DFT-HSE06 predicts that In3Al2N3As2 (space group R3m) (P = 1.5 GPa) has a theoretical band gap Eg of 0.0 eV.

DFT-HSE06 gives ordered Si0.5Ge0.5 (space group P3m1) ((0001) plane strained biaxially by +1.5%) a theoretical band gap Eg of 1.0 eV. Experiment gives Si0.5Ge0.5 (alloy, amorphous) an optical gap of 1.43 eV (film, hydrogenated a-Si,Ge:H, about 50 at.% Ge, magnetron sputtered, Tauc plot).

CAM-B3LYP gives Bi2S2Se (space group R-3m) a theoretical smallest direct gap of 4.202 eV.

DFT-r2SCAN predicts that Rb3AgI4 (space group Cmmm) has an atomic volume of 46 Å^3/atom.

PET-OMAD-S (machine-learned potential) predicts that Sc3Y2N5 (scandium yttrium nitride) (space group I4/mmm) has a Hill-averaged shear modulus GH of 140.5 GPa, a Hill Young's modulus EH of 334.3 GPa, an elastic constant C11 of 364.2 GPa, an elastic constant C12 of 91.82 GPa, an elastic constant C13 of 82.74 GPa and an elastic constant C33 of 372.7 GPa.

r2SCAN+D3(BJ) gives HgSe (mercury selenide) (space group Pnma) (-2.25% biaxial strain parallel to (100), zero out-of-plane strain) a lowest optical-branch frequency at the BZ center (negative for an imaginary mode) of 15.66 cm⁻¹.

PBEsol+U predicts that ilmenite NiTiO3 (space group R-3) (-1.5% uniaxial strain along [0001]) (remark: not the ground state) has a max. atomic spin moment ms of 1.785 Bohr magnetons. Experimentally, unstrained NiTiO3 (R-3) has an ordered moment of 2.25 μB (for Ni).

vdW-DF2 gives Nb3W5 intermetallic (space group Im-3m) a lowest optical-branch frequency at the BZ center (negative for an imaginary mode) of 124.7 cm⁻¹.

revTPSS gives Cs2KMoF6 (cesium potassium molybdenum fluoride) (space group Fm-3m) a net spin moment of 0.3 μ_B/atom.

DFT-HSE06 gives Al3B2P3As2 (space group R3m) a unit-cell edge length a of 3.659 Å, a c-axis lattice parameter of 45.83 Å, a ρ_calc of 3.238 g cm⁻³, a ⟨dNN⟩ of 2.180 Å, a shortest bond length from As to its first coordination sphere of 2.075 Å and a maximum first-shell bond length around arsenic of 2.467 Å.

DFT-r2SCAN gives Ba2AuO2Cl (space group R-3m) ((11-20) plane strained biaxially by +2%) a low-frequency dielectric constant of 9.

PBEsol+D3(BJ) gives ordered Cs0.5Rb0.5MgAs (space group P4mm) a theoretical band gap Eg of 1.0 eV.